Simulation summary

| Formula | Space group | Case | Theory | Result | measured |
|---|---|---|---|---|---|
| orthorhombic Pt2La2SiGe | Pmm2 | 2/2 SL | DFT (r2SCAN) | density of electronic states g(E) within roughly 0.4 eV on either side of the Fermi level 0.604 states/eV per atom | - |
| hexagonal Nb2Ta4C3N3 | P-62m | 1/1 SL | r2SCAN+rVV10 | density of electronic states g(E) within roughly 0.4 eV on either side of the Fermi level 0.477 states/eV per atom | - |
| monoclinic zirconium(IV) chloride (ZrCl4) | P2/c | - | r2SCAN+D3(BJ) | unit-cell edge length a 6.311 angstrom; b lattice parameter 7.352 angstrom; lattice constant c 6.220 angstrom; ρ 2.837 g/cm³; avg. NN distance rNN 2.393 angstrom; conventional-cell β 109.1 ° | a = 6.361, b = 7.407, c = 6.256 Å (X-ray diffraction, on the paper's own axes), density 2.803 g/cm³ (monoclinic, 288 K) |
| lead(II) selenide (PbSe) | - | 2D slab, bilayer, 0° twist, Pb atop Se | rev-vdW-DF2 | calculated bandgap 0.45 eV | - |